Simulation summary

Formula; Space group; Case; Functional; Remark; Result; experiment
As1 In2 N1; No. 6; -; PW91; -; calculated energy band gap 0.00 eV; -
wurtzite zinc oxide; -; (112̄0) in-plane biaxial strain of -1.5%; HSE06@PBE; -; calculated min. direct gap 2.463 eV; unstrained ZnO (P63mc): band gap = 3.3 eV (298 K)
Heusler YAu₂In; -; -; MACE-MPA-0 (machine-learned potential); -; volume per atom 21.6 Å³/atom; volume = 20.47 Å³/atom (diffraction)
MoSSe; P-6m2; -; DFT (PBEsol); doubtful: it includes the strain energy of another functional's geometry; total energy with respect to the P3m1-ordered phase 2.516 meV/atom; -
Ga1 In1 P1 Sb1; No. 160; -; DFT (PBEsol); -; lowest zone-centre optic mode frequency (negative when imaginary) 48.78 cm⁻¹; -
LaMgGe; I41md; -; PET-OMat-S (machine-learned potential); -; volume per atom 26.0 Å³/atom; -
L12 AgPt3; Pm-3m; -4.5% uniaxial strain along [001], other dimensions held; DFT (PBEsol); -; "N(E) within ~0.2 eV of E_F 0.837 states/eV per atom; ⟨v_F⟩ 4.519 10⁵ m/s; E_strain 31.81 meV/atom; tension-positive uniaxial stress -15.53 GPa"; -
V2C; P-3m1; -; RPBE; -; calculated energy band gap 0.00 eV; VC0.5 (alloy, orthorhombic, Pbcn): band gap = 0 eV (a metal, no gap)
Co1 Na3 O3; No. 217; uniaxial [001] strain of -1.5%; DFT (PBE); -; net magnetization 0.57 μ_B/atom; -
InGa7Se4S4; Cm; -2% uniaxial strain along [010]; PBE+D3(BJ); -; mean transverse normal strain 0.410 %; -
Hf1 S4 Zr1; No. 115; -; PET-OMat-S (machine-learned potential); -; volume per atom 20.8 Å³/atom; -
CuCrS2; P-3m1; -; DFT (r2SCAN); -; net magnetization 0.75 μ_B/atom; -
CoNiAl; P3m1; -; PET-OMat-S (machine-learned potential); without LO-TO splitting; highest optical phonon frequency at Γ 349 cm⁻¹; -
Al1 N4 Y3; No. 65; ordered variant in Cmmm; WC; -; calculated energy band gap 0.29 eV; -
tetrataenite (NiFe); -; uniaxial [100] strain of +1%; TPSS; -; net magnetization 1.61 μ_B/atom; unstrained Fe0.5Ni0.5 (alloy, Fm-3m): saturation moment per atom = 1.69 μB (experimental value quoted from Swartzendruber et al.)
Ge5 Si3 Sn2; No. 119; uniaxial [110] strain of -0.8%; GFN1-xTB (tight binding); -; volume per atom 24.8 Å³/atom; -
wurtzite aluminum nitride; No. 186; keeping the GaN lattice; DFT (PBEsol); -; "Hill shear modulus 115.7 GPa; E_VRH 273.9 GPa; elastic tensor component C11 319.2 GPa; elastic tensor component C12 80.10 GPa; elastic tensor component C13 48.59 GPa"; "unstrained AlN (P63mc): shear modulus = 131 GPa, Young's modulus = 300 GPa (ceramic, 95% purity, zero open porosity); unstrained AlN (wurtzite, P63mc): C11 = 410 GPa (300 K), C12 = 145 GPa, C13 = 99 GPa (298 K)"
GeSe (germanium selenide); -; nanosheet, strained +1.5% along both in-plane axes; DFT (LDA); -; E_vac − E_CBM 3.71 eV; -
Hf2 K1 O6 Y1; No. 123; -; DFT (PBEsol); doubtful: it includes the strain energy of another functional's geometry; ΔH_f -3.19 eV per atom; -
WS₃ (tungsten trisulfide); No. 221; -; DFT (r2SCAN); doubtful: it includes the strain energy of another functional's geometry; ΔH_f -0.01 eV per atom; -
Al1 Lu1 O6 Sc2; No. 187; external pressure of 1.5 GPa; PET-MAD-S 1.6 (machine-learned potential); -; volume per atom 11.8 Å³/atom; -
Pb2 S1 Se1; No. 156; -; TPSS; -; ΔH_f -0.47 eV per atom; -
Bi1 Nb1 O6 Sr2; No. 123; -; MACE-MPA-0 (machine-learned potential); -; volume per atom 15.6 Å³/atom; -
Ca1 O6 Pb1 Zr2; No. 123; -; SevenNet-l3i5 (machine-learned potential); -; ΔH_f -2.72 eV per atom; -